[HISS] Y7Ni2Se2 (Imm2): volume = 24.9 Å3/atom
[DFT (LDA)] SrMgSn (Pnma): volume = 27.8 Å3/atom [measured: volume = 29.35 Å³/atom (diffraction)]
[DFT-PBEsol] barium aluminum indium oxide Ba3AlInO6 (Cmcm): volume = 15.7 Å3/atom
[DFT (r2SCAN)] Co-Al-Ga compound Co4Al3Ga5 (P-43m): volume = 14.6 Å3/atom
[PET-OMat-S (machine-learned potential)] calcium nickel silicide CaNiSi3 (I4mm): volume = 16.2 Å3/atom
[MACE-MPA-0 (machine-learned potential)] strontium copper oxide Sr2Cu3O5 (Cmmm): volume = 13.6 Å3/atom
[MACE-MPA-0 (machine-learned potential)] Ca-Sc-Ni compound CaSc4Ni5 (P4/mmm): volume = 16.8 Å3/atom
[SevenNet-l3i5 (machine-learned potential)] gold antimonide Au8Sb (I4/mmm): volume = 18.9 Å3/atom